Calculated properties

HSE06 run on AlGa7As4Sb4 (space group P3m1) finished: calculated energy band gap = 0.00 eV
PBE0@PBE run on Ga3Bi3Al2O12 (space group No. 146) finished: calculated energy band gap = 3.86 eV
HSE06@PBE run on wurtzite InP (space group P63mc), (10-10) surface, 14.5 Å film finished: calculated energy band gap = 1.46 eV [measured: InP (P63mc): band gap = 1.42 eV (nanostructure, 300 K, photoluminescence)]
LDA run on InScGaAlO6 (space group No. 8) finished: calculated energy band gap = 2.62 eV
rev-vdW-DF2 run on Ge2SSe, sheet (remark: doubtful: the k-points may have missed a band edge, or a crossing of bands) finished: calculated energy band gap = 1.13 eV
PBEsol run on wurtzite AlSb (space group P63mc), (10-10) surface, 15.0 Å film finished: calculated energy band gap = 0.93 eV [measured: bulk AlSb (zincblende, F-43m): band gap = 1.6 eV (0 K)]
r²SCAN+D3(BJ) run on TiWS4 (space group No. 8) finished: calculated energy band gap = 0.00 eV
HSE06 run on MgZnSe2 (space group P3m1), (11-20) surface, 4.1 Å film finished: calculated energy band gap = 3.91 eV